Calculated properties

crystal & symmetry & case & functional & remark & theoretical band gap [eV] & measured \\
\hline
trirutile-type MgBi$_2$O$_6$ & - & -1% biaxial strain in the (001) plane & CAM-B3LYP & - & 4.03 & unstrained MgBi2O6 (P42/mnm): band gap = 1.8 eV (powder, optical band gap) \\
quartz-type aluminum arsenate & - & +1.5% biaxial strain in the (0001) plane, other dimensions held & DD-RSH-CAM & - & 9.42 & - \\
tetragonal MoSnS$_4$ & I-4 & - & SOGGA11-X & doubtful & 1.07 & - \\
B8 barium oxide & - & - & hybrid DFT (HSE06) & - & 3.81 & BaO (Fm-3m): band gap = 4.2 eV (single crystal) \\
orthorhombic La$_4$Pt$_2$CuAg$_5$ & Fmm2 & - & hybrid DFT (HSE06) & - & 0.00 & - \\
K3GeSe3 & C2/m & - & r2SCAN0 & - & 3.70 & - \\
monoclinic Rb$_2$YSbTe$_4$ & P2/m & on the lattice of K2YSbTe4 & GW (G₀W₀@r2SCAN) & - & 1.96 & - \\
In3NPSb & Cm & - & hybrid DFT (HSE06) & - & 0.00 & - \\
cubic VRe & Pm-3m & - & GW (G₀W₀@PBE) & - & 0.00 & - \\
tetragonal Sc$_3$TiIn$_4$ & I4/mmm & - & hybrid DFT (HSE06) & - & 0.00 & - \\
trigonal YAgSe$_2$ & P3m1 & on the lattice of YAgS2 & r2SCANh & - & 2.25 & - \\
monoclinic Al$_2$S$_2$IBr & Cm & +1.2% shear strain between [010] and [100] & MGGAC & - & 2.88 & - \\
V2TaMoSi4 & Pmm2 & - & hybrid DFT (HSE06) & - & 0.00 & - \\
Sn2W2S3Se5 & Pm & - & HISS+SOC & - & 0.00 & - \\
KNa2POS3 & Cm & at 0.5 GPa & DD-PBE0 & - & 5.48 & - \\
rhombohedral TiSnPtS$_6$ & R3 & +1.2% biaxial strain in the (0001) plane & HSE06+D3(BJ) & - & 1.00 & - \\
BaAs2Bi & C2/m & - & hybrid DFT (HSE06) & - & 0.52 & - \\
trigonal Hf$_2$SnS$_2$Se$_4$ & P3m1 & -2% uniaxial strain along [11-20] & GLLB-SC & - & 0.74 & - \\
orthorhombic Hf$_4$N & Cmmm & - & HSE12s & - & 0.00 & - \\
rhombohedral NaLi$_2$Ac$_3$Sb$_3$H$_3$ & R3 & - & hybrid DFT (HSE06) & - & 1.48 & - \\
RbSc2Cl7 & Cmmm & -1.5% biaxial strain in the (001) plane & evGW@r2SCAN & - & 6.47 & - \\
orthorhombic V$_3$MoSi$_2$ & Fmm2 & on the lattice of Ta3MoSi2 & hybrid DFT (HSE06) & - & 0.00 & - \\
tetragonal CoPt & P4/nmm & - & DFT (r2SCAN) & - & 0.00 & CoPt (P4/mmm): band gap = 0 eV (metallic, no gap) \\
monoclinic KTlPdClBr$_3$ & Pm & - & DFT (PBEsol) & - & 1.06 & - \\